{"compound": "rhombohedral ordered Ga0.5Al0.5BN2", "space_group": "R3m", "system": "+1% biaxial strain in the (0001) plane", "method": "LAK", "computed smallest direct gap [eV]": 4.338}
{"compound": "cubic ordered Hf0.5Zr0.5W2", "space_group": "F-43m", "method": "optB88-vdW", "density of states within about 0.2 eV of the Fermi level [states/eV per atom]": 0.446}
{"compound": "CrB", "space_group": "Cmcm", "experimental value": "volume 8.55 Å³/atom (diffraction)", "method": "HSE12s", "volume [Å³ per atom]": 8.0}
{"compound": "InGaAl2P3Sb", "space_group": "Cm", "method": "LDA", "electron effective mass [electron masses]": 0.23}
{"compound": "monoclinic MoTeS4", "space_group": "P2/m", "system": "+3% biaxial strain in the (100) plane, other dimensions held", "method": "rVV10", "remark": "doubtful: it relaxed to a cell whose proportions differ from the given one's by over 8%", "magnetic moment [μB per atom]": 0.09}
{"compound": "Nb2TiAu2", "space_group": "I4/mmm", "method": "LAK", "density of states within about 0.2 eV of the Fermi level [states/eV per atom]": 0.930}
{"compound": "trigonal ordered Mg0.5Cd0.5S0.25Se0.75", "space_group": "P3m1", "method": "PET-MAD-S 1.6+D3(BJ) (machine-learned potential)", "volume [Å³ per atom]": 26.2}
{"compound": "trigonal ordered Mg0.25Hg0.125Zn0.625Se", "space_group": "P3m1", "method": "evGW0@r2SCAN", "computed smallest direct gap [eV]": 1.675}